Simulation summary

optB86b-vdW predicts that orthorhombic H1 Ir1 O2 in Pnnm has a cell volume per atom of 8.5 A^3/atom.
r²SCAN predicts that monoclinic Cu2 H3 K1 O10 S2 in C2/m has a cell volume per atom of 10.6 A^3/atom.
r²SCAN gives orthorhombic H2 Mn1 Na2 O1 in Cmc2$_{1}$ a cell volume per atom of 14.8 A^3/atom.
r²SCAN predicts that tetragonal H6 Tc1 Zr2 in I4/mmm has a cell volume per atom of 8.2 A^3/atom.
GGA-PBE gives tetragonal B1 Ni5 Se2 in I4/mcm a cell volume per atom of 12.3 A^3/atom.
r2SCAN+U gives monoclinic Mn3 Na1 O6 in C2/m a cell volume per atom of 12.4 A^3/atom.
r²SCAN gives trigonal H17 La3 Ni10 in P-31m a cell volume per atom of 8.8 A^3/atom.
r²SCAN predicts that trigonal Al1 F6 Li1 Mg1 in P321 has a cell volume per atom of 10.0 A^3/atom.
r2SCAN+U+rVV10 gives tetragonal Br4 Mn1 Rb2 in I4/mmm a cell volume per atom of 33.9 A^3/atom.
r²SCAN gives monoclinic B2 Ni4 Sc1 in C2/c a cell volume per atom of 10.8 A^3/atom.
r2SCAN+rVV10 gives monoclinic Au1 Br4 Rb2 in P2/m a cell volume per atom of 35.2 A^3/atom.
r²SCAN predicts that monoclinic Ge4 Ir1 Pt2 Tb1 in C2/m has a cell volume per atom of 17.8 A^3/atom.
GGA-PBEsol gives monoclinic Hf3 La1 N5 in Cm a cell volume per atom of 14.0 A^3/atom.
r²SCAN predicts that rhombohedral Co4 La1 Y1 in R3m has a cell volume per atom of 16.2 A^3/atom.
r2SCAN+rVV10 gives YHgBr3 in P-3 a cell volume per atom of 34.2 A^3/atom.
r²SCAN predicts that rhombohedral Al2 Fe3 in R-3m has a cell volume per atom of 12.3 A^3/atom.
r²SCAN predicts that rhombohedral Li17 Sr2 in R-3m has a cell volume per atom of 25.1 A^3/atom.
r²SCAN predicts that monoclinic Mn1 Ni1 O6 Y2 in P2$_{1}$/c has a cell volume per atom of 10.8 A^3/atom.
r²SCAN gives hexagonal Be2 Gd1 Sc1 Si2 in P-6m2 a cell volume per atom of 16.5 A^3/atom.
HSEsol predicts that monoclinic Ba1 O2 Te1 in C2/m has a cell volume per atom of 22.6 A^3/atom.
HSE06 predicts that perovskite AgMgF$_{3}$ has a cell volume per atom of 12.3 A^3/atom.
r2SCAN+rVV10 predicts that tetragonal Ac1 Be2 Br5 Se1 in P-42$_{1}$m has a cell volume per atom of 27.1 A^3/atom.
r²SCAN predicts that tetragonal Hf4 La1 Zn8 in P4/mmm has a cell volume per atom of 18.4 A^3/atom.
r²SCAN gives orthorhombic Co3 Si4 Ta2 in Cmce a cell volume per atom of 12.3 A^3/atom.
r²SCAN gives CaFe2Se4 in I422 a cell volume per atom of 24.5 A^3/atom.
GGA-PBE predicts that orthorhombic Pt3 Rb2 S4 in Fmmm has a cell volume per atom of 26.6 A^3/atom. Experiment gives it a volume of 25.59 Å³/atom (diffraction).
r²SCAN gives tetragonal As1 Cu1 O4 in P4$_{2}$/m a cell volume per atom of 13.1 A^3/atom.
r²SCAN predicts that orthorhombic Co1 Mn2 O6 Ta1 in Ibca has a cell volume per atom of 11.3 A^3/atom.
r²SCAN gives BaSiF6 in R-3m a cell volume per atom of 13.1 A^3/atom. In the lab, BaSiF6 (R-3m) shows a volume of 13.08 Å³/atom (diffraction).
r²SCAN predicts that NaLuO2 in R-3m has a cell volume per atom of 13.1 A^3/atom.
r²SCAN gives lithium niobite (LiNbO$_{2}$) a cell volume per atom of 9.5 A^3/atom. Experiment gives it a volume of 9.66 Å³/atom (diffraction).
r2SCAN+rVV10 gives orthorhombic Cl1 Li1 O2 Pb2 in Cmc2$_{1}$ a cell volume per atom of 21.0 A^3/atom.